Simulation summary

r²SCAN run on V3Mo3Si2 (R32) finished: electronic DOS in a window of about ±0.2 eV centered on the Fermi energy = 0.392 states/eV per atom
LDA run on Rb3AuI2 (I4/mmm) finished: V/N = 42.4 A^3/atom
HSE06 run on Zr2CoNi (P21/m), +1% biaxial strain in the (001) plane finished: electronic DOS in a window of about ±0.2 eV centered on the Fermi energy = 0.615 states/eV per atom, elastic strain energy = 1.582 meV/atom, mean biaxial stress (tension positive) = 1.737 GPa
optPBE-vdW run on Ga₂NAs (P4̄m2, tetragonal), +4.5% shear deformation between [110] and [001] (remark: without LO-TO splitting) finished: top zone-centre optical mode = 488 1/cm
r²SCAN run on La₃CuNi (Cmcm, orthorhombic) finished: V/N = 26.5 A^3/atom
PBEsol run on CdMg₂SO₂ (Cm, monoclinic) finished: shear modulus (VRH average) = 20.93 GPa, polycrystalline Young's modulus (Hill) = 57.81 GPa, maximum phonon frequency at Γ (simulation cell) = 556.8 1/cm, formation energy referenced to the P3m1 phases of CdMg₂O₃ and CdMg₂S₃ = 51.46 meV/atom, ν_H = 0.381, v_L (polycrystal) = 5.247 km/s
PET-OMAD-S (machine-learned potential) run on strontium oxide (P6₃/mmc, hexagonal), same cell size and shape as BaO (remark: without LO-TO splitting) finished: top zone-centre optical mode = 268 1/cm [experiment: unstrained SrO (Fm-3m): highest zone-centre phonon 224 cm⁻¹]
DD-PBE0 run on K5AuBr4 (C2/m), on the lattice of K5AuCl4 finished: computed direct gap E_g,dir = 5.333 eV
r²SCAN run on ordered Mg₀.₅Zn₀.₅La₂ (P4/mmm, tetragonal) finished: formation enthalpy = -0.13 eV/atom
r²SCAN run on Ru₃NiSi₂ (P4̄m2, tetragonal) finished: V/N = 14.0 A^3/atom
PBEsol run on Ni₂In₃ (P3̄m1, trigonal), -1% biaxial strain parallel to (112̄0) finished: lowest optical phonon frequency at Γ (imaginary shown as negative) = 111.7 1/cm
PBEsol run on Y2Sc3In2N7 (R3m) finished: formation enthalpy = -1.32 eV/atom